First-principles data

ordered SnTaTe0.25Se0.75 in I4mm, tetragonal, under biaxial strain of -1% in the (001) plane
functional: rVV10
electronic density of states near the Fermi level (within about 0.4 eV): 0.443 states/eV per atom
strain energy: 2.467 meV/atom
average in-plane stress (σxx + σyy)/2 (tensile > 0): -1.569 GPa

Ag2Ni3Rh in Amm2, orthorhombic
functional: r2SCAN+rVV10
remark: doubtful: it includes the strain energy of another functional's geometry
heat of formation: 0.29 eV/atom

Ti3B2O in C2/m
functional: MACE-MPA-0 (machine-learned potential)
remark: without LO-TO splitting
highest optical phonon frequency at Γ: 574 cm-1

Sn2Ge3SSe4 in R3m, -1.2% biaxial strain in the (10-10) plane
functional: DFT-HSE06
computed Eg: 0.33 eV

ordered AmOBr0.5Cl0.5 in P4mm, tetragonal, under biaxial strain of +3% in the (100) plane
functional: mBEEF
highest spin magnetic moment among all atomic sites: 6.160 μ_B

L21 Co2HfSn
functional: DFT-PBEsol
V/N: 14.7 Å³ per atom
lab value: volume = 15.03 Å³/atom (diffraction)

double perovskite La2LiO6Ta, under 12 GPa
functional: DFT-HSE06
computed Eg^dir: 5.653 eV

P in R-3m, rhombohedral, initial space group R-3m
functional: DFT (LDA)
electronic density of states near the Fermi level (within about 0.2 eV): 0.147 states/eV per atom

Hf4Si2CN in P-3m1
functional: DFT-r2SCAN
cell parameter a: 3.238 angstrom
c: 13.31 angstrom
mass per unit volume: 10.94 g/cm³
mean NN distance: 2.389 angstrom

MoCoSi in F-43m
functional: DFT-PBEsol
net magnetization: 0.18 μB per atom

Cl6NaRb2Sm in Fm-3m, cubic
functional: DFT-r2SCAN
electronic density of states near the Fermi level (within about 0.2 eV): 0.832 states/eV per atom
electron spin polarization in an energy window around EF: 100 %
highest spin magnetic moment among all atomic sites: 4.975 μ_B

Sc3Si4Zn2 in C2/m, monoclinic
functional: SevenNet-l3i5 (machine-learned potential)
remark: without LO-TO splitting
highest optical phonon frequency at Γ: 354 cm-1

WSiSe in P4/nmm
functional: DFT (LDA)
V/N: 16.7 Å³ per atom

Cd2MoZn4 in I4/mmm, tetragonal
functional: DFT-r2SCAN
elastic stiffness constant C44: 63.73 GPa
Poisson's ratio (Voigt–Reuss–Hill average): 0.295
polycrystalline P-wave velocity: 4.496 km s⁻¹
aggregate shear-wave velocity VS: 2.422 km s⁻¹
Debye temperature (elastic): 308.6 K

Cu2ZnGeS4 in Ama2
functional: DFT-HSE06
V/N: 18.9 Å³ per atom

PtNi6Au in P4/mmm, -2.25% biaxial strain in the (001) plane
functional: EAM (force field)
V/N: 11.7 Å³ per atom

C3Ge2Si2Sn in P1, triclinic, under biaxial strain of +1.2% in the (001) plane
functional: r2SCAN0
computed Eg: 1.32 eV

N2SeSn2 in P63/mmc, hexagonal
functional: SCAN
electronic density of states near the Fermi level (within about 0.2 eV): 0.118 states/eV per atom

CdGeLi2Se2Te2 in Fmm2, orthorhombic
functional: DFT-r2SCAN
V/N: 27.7 Å³ per atom

Rh2Ni4In7Sn in Pm, on the lattice of Rh2Pt4In7Sn
functional: SG4
electronic density of states near the Fermi level (within about 0.4 eV): 0.678 states/eV per atom

AuCaGa in Pnma, orthorhombic, +5.4% [001]/[100] shear strain
functional: optPBE-vdW
electronic density of states near the Fermi level (within about 0.4 eV): 0.497 states/eV per atom

TmIn3 in Pm-3m
functional: SevenNet-l3i5 (machine-learned potential)
V/N: 24.6 Å³ per atom
lab value: volume = 22.10 Å³/atom (diffraction)

Cl2Cr in Cmc21, orthorhombic
functional: HSE06+D3
remark: not the ground state
B0: 17 GPa

Au2Pd6Re in C2/m, monoclinic, under biaxial strain of +0.5% in the (010) plane
functional: PET-OMat-S (machine-learned potential)
V/N: 15.7 Å³ per atom